DFT results

| compound | space group | case | expt. | method | remark | result |
|---|---|---|---|---|---|---|
| CuPS3 | P42/mnm | at 2 GPa | CuPS3 (P42/mnm) at ambient pressure: band gap = 2.2 eV (298 K, UV-vis diffuse reflectance) | N12-SX | - | calculated minimum direct energy gap 2.453 eV |
| monoclinic Mo2TaS4 | C2/m | - | - | WC | - | electronic density of states near the Fermi level (within about 0.2 eV) 0.380 states/eV per atom |
| BaYCu2Pb2 | P-3m1 | - | - | revTPSS | - | formation energy from the elements -0.35 eV per atom |
| CS2 | P42/mnm | at 2 GPa | - | LDA | - | effective mass of electrons 0.64 m_e |
| R-phase TiNi | P-3 | +1% uniaxial strain along [0001] | unstrained TiNi (P-3): volume = 13.66 Å³/atom (diffraction) | MACE-MPA-0 (machine-learned potential) | - | volume per atom 13.6 Å³ per atom |
| monoclinic C6F4I2 | P21/c | at 1 GPa | C6F4I2 (P21/c) at ambient pressure: volume = 17.39 Å³/atom (180 K, diffraction) | HSE06+D3 | - | volume per atom 17.0 Å³ per atom |
| triclinic CaGe2O5 | P-1 | - | - | MGGAC | - | effective mass of electrons 0.36 m_e |
| tetragonal TiNi5S2 | I4/mmm | - | - | N12 | doubtful: it includes the strain energy of another functional's geometry | formation energy from the elements -0.43 eV per atom |
| rhombohedral Pt5AgNi | R3m | - | - | EAM (force field) | - | volume per atom 14.7 Å³ per atom |
| tetragonal bismuth titanate | I4/mmm | at 5 GPa | Bi4Ti3O12 (phase not stated) at ambient pressure: band gap = 3.1 eV | r²SCAN0 | - | calculated electronic band gap 4.26 eV |
| orthorhombic Sn2PbCaO6 | Pmm2 | - | - | SevenNet-l3i5 (machine-learned potential) | - | volume per atom 14.0 Å³ per atom |
| Ba2RuCdO6 | Fm-3m | - | - | r²SCAN | - | formation energy from the elements -1.99 eV per atom |
| Sr2AuZn3 | Imm2 | - | - | WC | - | volume per atom 23.9 Å³ per atom |
| Ce2O2Cl5 | Cmmm | -1.5% biaxial strain in the (010) plane | - | r²SCAN+D3(BJ)-ATM | - | strain energy per atom 5.219 meV per atom; average in-plane stress (tensile positive) -2.327 GPa |
| V3Mo3Sn2 | R-3 | - | - | r²SCAN | - | electronic density of states near the Fermi level (within about 0.4 eV) 0.546 states/eV per atom |
| rhombohedral Al4CuGdGe2 | R-3m | - | - | HSE06 | - | volume per atom 19.0 Å³ per atom |
| orthorhombic C26H18N4Ni | Cmc21 | at 3 GPa | - | TM | - | calculated electronic band gap 1.24 eV |
| Y2Nb2SiO9 | C2/m | - | - | SevenNet-0 (machine-learned potential) | - | formation energy from the elements -2.92 eV per atom |
| orthorhombic CrZnO2 | Cmmm | - | - | PBEsol+DMFT | - | largest lasting magnetic moment of any d shell in the paramagnetic regime 3.843 Bohr magnetons; largest instantaneous d-shell magnetic moment 3.900 Bohr magnetons |
| monoclinic ordered In0.125Ga0.625Al0.25As | C2 | at 3 GPa | - | GLLB-SC | - | direction-averaged hole mass m_h (harmonic mean) 0.173 m_e |
| C2H9N4O4P | Cc | at 1 GPa | - | LDA | - | calculated electronic band gap 4.90 eV |
| monoclinic B6P5As | Cm | +1.12% shear strain between [001] and [010] | - | BEEF-vdW | - | effective mass of electrons 0.32 m_e |
| trigonal B5AlP5As | P3m1 | +3% uniaxial strain along [11-20], other dimensions held | - | GFN1-xTB (tight binding) | - | calculated electronic band gap 0.53 eV |
| monoclinic C6H6N2O4S | Cc | at 4.5 GPa | C6H6N2O4S (Cc) at ambient pressure: volume = 10.65 Å³/atom (291 K, diffraction) | rVV10 | - | volume per atom 8.7 Å³ per atom |
| rhombohedral TaLaMg2O6 | R3 | - | - | r²SCAN | - | volume per atom 12.0 Å³ per atom |
| L10 PtCo | - | +3% biaxial strain in the (001) plane | PtCo (P4/mmm): ordered moment = 1.7 μB (for Co, on a powder) | rSCAN | - | electronic density of states near the Fermi level (within about 0.2 eV) 0.896 states/eV per atom; avg. Fermi velocity v_F 3.890 10⁵ m/s; spin polarisation in the vicinity of the Fermi level -69.09 %; largest atomic spin magnetic moment 2.183 Bohr magnetons; strain energy per atom 23.48 meV per atom; average in-plane stress (tensile positive) 8.656 GPa |
| tetragonal CoFeHf2 | P4/mmm | - | - | SCAN | - | net magnetization 0.31 μB per atom |
| monoclinic Ca2GeF8 | C2/m | on the lattice of Sr2GeF8 | - | WC | - | calculated minimum direct energy gap 4.981 eV |
| rhombohedral ZrPbLa2O6 | R3 | - | - | SevenNet-0 (machine-learned potential) | - | C44 32.93 GPa; ν (Hill average) 0.342; isotropic aggregate V_P 4.487 km/s; polycrystalline transverse sound velocity 2.199 km/s; Debye temperature from elastic wave velocities 286.2 K |
| tetragonal Hf3Te | I-4 | - | - | PET-OMAD-S (machine-learned potential) | - | C44 42.07 GPa; ν (Hill average) 0.320; isotropic aggregate V_P 3.797 km/s; polycrystalline transverse sound velocity 1.953 km/s; Debye temperature from elastic wave velocities 234.0 K |
| hexagonal InTi4As3 | P63/mmc | - | - | r²SCAN | - | electronic density of states near the Fermi level (within about 0.4 eV) 0.647 states/eV per atom |
| La2Ni2Au | Cmmm | -0.8% biaxial strain in the (001) plane | - | PBEsol | - | volume per atom 20.4 Å³ per atom |